DFT results

According to Stillinger-Weber (force field), ZnTe in P63mc has an average volume per atom of 28.4 Å3/atom. When ZnTe (F-43m) is measured, the volume is 28.08 Å³/atom (diffraction).
According to vdW-DF-cx, Rb2BiSbO4 in C2 (-1.5% uniaxial strain along [100]) (remark: doubtful: it relaxed to a cell whose proportions differ from the given one's by over 8%) has an average volume per atom of 20.1 Å3/atom.
At the DFT (LDA) level, CaCP2 in R-3m, no. 166 shows a lowest zone-center optical phonon frequency (negative if imaginary) of 148.3 cm^-1.
According to DFT (LDA), AlLiS2 in P-4m2, no. 115 (remark: doubtful) has a directionally averaged hole effective mass (harmonic mean) of 1.145 m₀.
At the vdW-DF-cx level, Ba2La2Cu2S4TeSe in Amm2 (remark: doubtful: it includes the strain energy of another functional's geometry) shows a mixing energy relative to BaLaCuS2Se and BaLaCuS2Te in the Cmcm structure of 5.332 meV atom⁻¹.
According to DFT-PBEsol, CuGaSSe in I212121 has a largest normal-mode wavenumber at the simulation cell's Brillouin-zone center of 327.5 cm^-1.
At the rVV10 level, Sn2Se3Te in P-6m2, no. 187 shows a lowest zone-center optical phonon frequency (negative if imaginary) of -61.36 cm^-1.
At the DFT-HSE06 level, Lu2Ba3O7 in I4/mmm, no. 139 (-1% biaxial strain in the (110) plane) shows an average volume per atom of 16.7 Å3/atom.